compound  symmetry  system  functional  remark  result  experiment
SnGe4SSe4  R3m  Pb substituting for Sn, 1 in 4  vdW-DF3-opt2  -  computed largest spacing between adjacent energy levels near the Fermi level 0.273 eV; computed HOMO-LUMO gap 0.273 eV  -
trigonal GaAlAs2 (11-20) surface  P-3m1  thickness t = 5.6 Å  DFT (LDA)  doubtful: it includes the strain energy of another functional's geometry  specific surface energy 0.80 J/m²  -
triclinic Hg5ZnSeTe5  P1  neutral Zn self-interstitial, 36-atom supercell, referenced to the pure elements  optB88-vdW  doubtful: it includes the strain energy of another functional's geometry  formation energy E_f 1.78 eV  -
hexagonal HfMo2N3  P6_322  -  HISS  -  mean density of states in a window of roughly ±0.4 eV centred on EF 0.316 states/eV per atom  -
orthorhombic MoPt2Si3  Pmc2_1  Pd on the Pt site (10-fold site), substituted fraction x = 1/8  DFT-HSE06  -  mean density of states in a window of roughly ±0.4 eV centred on EF 0.159 states/eV per atom  -
α-Ga4GeO8  -  Mo on the Ga site (4-fold site), Mo doping level: 8.33%  DFT-r2SCAN  doubtful  highest spin magnetic moment among all atomic sites 0.599 μB  -
Li2SrTa2O7  I4/mmm  F substituting for O (5-fold site), 1 in 14  DD-RSH-CAM  -  computed largest spacing between adjacent energy levels near the Fermi level 3.944 eV; computed HOMO-LUMO gap 0.000 eV  undoped Li2SrTa2O7 (I4/mmm): band gap = 3.9 eV (powder, diffuse reflectance)
monoclinic PtSeTe  P2_1/m  -  DFT-r2SCAN  -  mean density of states in a window of roughly ±0.4 eV centred on EF 0.319 states/eV per atom  -